DFT results

monoclinic Ga3PAs2 [C2/m, monoclinic] (C2/m configuration, 50% heteroatomic pairs) was studied in r2SCAN (remark: doubtful: it includes the strain energy of another functional's geometry), where its energy relative to the C2/m ordering with 56% unlike pairs equals -4.473 meV atom⁻¹.
Within rev-vdW-DF2, tetragonal Cd8Al [I4/mmm, tetragonal] is found to have a theoretical energy gap of 0.00 eV.
tetragonal NaAgTlAlS4 [I-4, tetragonal] was studied in PBEsol, where its E_form equals -0.65 eV/atom.
A15 Cr3Si (biaxially strained by +3% in the (001) plane) was studied in r2SCAN-L, where its volume per atom equals 11.7 Å³/atom. Experiment gives unstrained Cr3Si (Pm-3n) a volume of 11.81 Å³/atom (diffraction).
A nanosheet of InSe was studied in r2SCAN, where its cell parameter a equals 4.036 Å, its nearest-neighbor distance averaged over all atoms equals 2.651 Å and its thickness excluding van der Waals radii equals 5.328 Å.
trigonal PdPt2NiGe2 [P3m1, trigonal] was studied in MACE-MPA-0 (machine-learned potential), where its modulus of rigidity (Hill average) equals 37.35 GPa, its modulus of elasticity (Hill average) equals 103.1 GPa, its elastic constant C11 equals 218.7 GPa, its elastic constant C12 equals 148.6 GPa, its elastic constant C13 equals 118.3 GPa and its elastic constant C33 equals 144.6 GPa.
tetragonal TaP [I4_1md, tetragonal] (ε_[001] = +2%, uniaxial) was studied in HSE06, where its volume per atom equals 15.8 Å³/atom.
Within r2SCAN, monoclinic ordered AgScTe1.5Se0.5 [Pc, monoclinic] is found to have an electron effective mass of 1.10 m_e.
rhombohedral K2CdSnCl6 [R3, rhombohedral] was studied in PBEsol, where its volume per atom equals 28.7 Å³/atom.
rhombohedral NpB2Si [R-3m, rhombohedral] was studied in PET-OMat-S (machine-learned potential), where its E_form equals 0.31 eV/atom.
rhombohedral Ga3N2As [R3, rhombohedral] (at 4.5 GPa) was studied in r2SCAN, where its volume change equals -3.404 %.
Within TASK, rhombohedral UO2Cl2 [R-3m, rhombohedral] (remark: doubtful) is found to have a harmonic average of the effective mass of holes over crystal directions of 1.993 m_e.
tetragonal K2BaIrO4 [I-4m2, tetragonal] (biaxially strained by +1% in the (001) plane) was studied in MACE-MPA-0 (machine-learned potential), where its volume per atom equals 18.4 Å³/atom.
rhombohedral NiGeO3 [R32, rhombohedral] was studied in rigid-ion Morse (force field), where its volume per atom equals 9.7 Å³/atom.
hexagonal YIrP [P-6m2, hexagonal] was studied in PET-OMat-S (machine-learned potential), where its modulus of rigidity (Hill average) equals 40.41 GPa, its modulus of elasticity (Hill average) equals 110.6 GPa, its elastic constant C11 equals 239.7 GPa, its elastic constant C12 equals 182.1 GPa, its elastic constant C13 equals 90.47 GPa and its elastic constant C33 equals 150.7 GPa.
tetragonal Mg2GdLi [I4/mmm, tetragonal] was studied in HSE06, where its incompressibility equals 31 GPa.
monoclinic ordered Ba0.5Sr0.5Bi2O6 [C2/m, monoclinic] (+1.6% (001) biaxial strain, out-of-plane dimension fixed) was studied in optPBE-vdW, where its electron effective mass equals 0.41 m_e.
monoclinic In2HfSiO7 [Cm, monoclinic] (ε_[001] = +0.8%, uniaxial) was studied in evGW@r2SCAN, where its theoretical energy gap equals 5.50 eV.
Within PBEsol, triclinic MgPb3TeS2Se [P1, triclinic] (at 0.5 GPa) is found to have a volume per atom of 26.1 Å³/atom.
chalcostibite CuSbS2 [Pnma] (-3.6% uniaxial strain along [010]) was studied in M06-2X, where its theoretical direct gap Eg,dir equals 4.478 eV. As measured, unstrained CuSbS2 (Pnma) has a smallest direct gap of 1.6 eV (300 K, optical absorption).
Within r2SCAN+D3(BJ), triclinic C4H5N3O2 [P1, triclinic] (ε_[100] = +3%, uniaxial) is found to have a harmonic average of the effective mass of holes over crystal directions of 1.453 m_e, an E_strain of -0.019 meV atom⁻¹ and a uniaxial stress (tension positive) of -0.059 GPa.
Within vdW-DF3-opt2, cubic Hf4GaO8 [F-43m, cubic] (-1.5% (001) biaxial strain, out-of-plane dimension fixed) is found to have an electronic density of states near the Fermi level (within about 0.4 eV) of 0.222 states/eV per atom.
cubic Nb3Ru [Pm-3n, cubic] (+1% axial strain along [111] at fixed cross-section) was studied in r2SCAN, where its nearest-neighbor distance averaged over all atoms equals 2.653 Å, its minimum first-shell coordination distance d_min of Nb equals 2.579 Å and its longest Nb bond length in the first coordination shell equals 3.175 Å.
Within PBEsol, Bi4Se3 [C2/m] is found to have an E_form of -0.25 eV/atom.